First-principles data

Task: estimate the GW (G₀W₀@PBE) result for BAl2N3 in P3m1.
Answer: calculated minimum direct band gap 5.491 eV

Task: estimate the HSE06@PBE result for In2GaAlS6 in P-6m2.
Answer: calculated minimum direct band gap 1.281 eV

Q: What does HSE06 give for a sheet of HfSnS2Se2 (+2% uniaxial strain in its plane, at right angles to a shortest lattice vector)?
A: The calculated minimum direct band gap is 1.224 eV.

Q: What does PBE0 give for Sc4In3YN8 in Pm?
A: The calculated minimum direct band gap is 2.811 eV.

Task: estimate the LAK result for In2Al3As5 in R3m.
Answer: calculated minimum direct band gap 1.261 eV

Task: estimate the rev-vdW-DF2 result for GeC in P63/mmc (at 0.5 GPa).
Answer: calculated minimum direct band gap 0.356 eV

Q: What does HSE06@PBE give for GeSiN2O in P21 (+1.5% biaxial strain parallel to (100), zero out-of-plane strain)?
A: The calculated minimum direct band gap is 4.874 eV.

Q: What does HSE06@PBE give for Sn3PtS6Se2 in Cm (at 2 gigapascals)?
A: The calculated minimum direct band gap is 1.467 eV.

Q: What does PBE give for TiO2 in Fd-3m?
A: The calculated minimum direct band gap is 3.232 eV.
Experiment gives TiO2 (anatase, I41/amd) a smallest direct gap of 3.5 eV.

Q: What does PBE+SOC give for In2GaP3 in Imm2?
A: The calculated minimum direct band gap is 1.037 eV.

Task: estimate the r²SCAN result for ScInO3 in C2/m.
Answer: calculated minimum direct band gap 3.647 eV

Task: estimate the HSE06 result for ScInAl2N4 in P3m1 (-1% (10-10) biaxial strain).
Answer: calculated minimum direct band gap 2.721 eV

Q: What does HSE06@PBE give for Li2CaSiO4 in I-42m (at 10 gigapascals)?
A: The calculated minimum direct band gap is 8.387 eV.

Q: What does PBE0 give for PbCdSSe in R3m (+1.5% (0001) biaxial strain)?
A: The calculated minimum direct band gap is 2.284 eV.

Task: estimate the HSE06 result for K2PdCl4 in P4/mmm.
Answer: calculated minimum direct band gap 2.855 eV
As measured, K2PdCl4 (P4/mmm) has an optical gap of 1.83 eV (single crystal, 8 K, optical absorption).

Q: What does PBE+D3(BJ) give for cristobalite-type GeO2 in P41212 (+1.2% (001) biaxial strain)?
A: The calculated minimum direct band gap is 3.117 eV.
Experiment gives unstrained GeO2 (rutile, P42/mnm) a band gap of 4.68 eV (10 K, optical absorption).

Q: What does PBE give for a 2D slab of BiSbS3 (+1.5% in-plane uniaxial strain perpendicular to the shortest lattice vector)?
A: The calculated minimum direct band gap is 1.238 eV.

Q: What does HSE06@PBE give for Ta2NbSbO10 in Pm (+2% [100] uniaxial strain)?
A: The calculated minimum direct band gap is 3.167 eV.

Q: What does PBEsol give for antifluorite Li2Se?
A: The calculated minimum direct band gap is 3.368 eV.

Q: What does r²SCAN give for SiGe in I-4m2?
A: The calculated minimum direct band gap is 0.766 eV.

Q: What does WC give for BaSrTi2O6 in Cm?
A: The calculated minimum direct band gap is 2.237 eV.
In experiments on BaSrTi2O6 (alloy, Pm-3m), the smallest direct gap is 3.96 eV (film, optical transmittance).

Q: What does PBE give for GeHf5N8 in I-4?
A: The calculated minimum direct band gap is 1.993 eV.

Q: What does PBEsol+D3 give for Cs2SrPbCl6 in P4/mmm (keeping the Cs2BaPbCl6 lattice)?
A: The calculated minimum direct band gap is 2.664 eV.

Task: estimate the GW (G₀W₀@PBE) result for LaYAl2O6 in P4/mmm (+3% biaxial strain in the (001) plane).
Answer: calculated minimum direct band gap 4.554 eV